When Cu6MgO4 (P63mc) is calculated with rigid-ion Morse (force field) (remark: doubtful: it relaxed to a cell whose proportions differ from the given one's by over 8%), the atomic volume is 8.3 Å³/atom. When PbGeO3 (R3c) is calculated with DFT-PBE, the atomic volume is 11.8 Å³/atom. In experiments on PbGeO3 (R-3), the volume is 17.08 Å³/atom (293 K, diffraction). When CaO₃Sr₂ (P3̄m1) (+1.2% (0001) biaxial strain) is calculated with SevenNet-0 (machine-learned potential), the atomic volume is 16.7 Å³/atom. When In3Al2As5 (R3m) (-1% biaxial strain in the (0001) plane) is calculated with GFN1-xTB (tight binding), the atomic volume is 24.7 Å³/atom. When O₇Ta₂Zn₂ (Fd3̄m) is calculated with DFT-PBE, the atomic volume is 12.4 Å³/atom. We ran DFT (LDA) on BrPZn₂ (R3m) (+1% (0001) biaxial strain) and found that its atomic volume is 22.2 Å³/atom. We ran SevenNet-l3i5 (machine-learned potential) on AlInN₃Sc (C2/m) and found that its atomic volume is 11.2 Å³/atom. We ran GFN1-xTB (tight binding) on zinc blende aluminum phosphide (-1% (110) biaxial strain) and found that its atomic volume is 21.2 Å³/atom.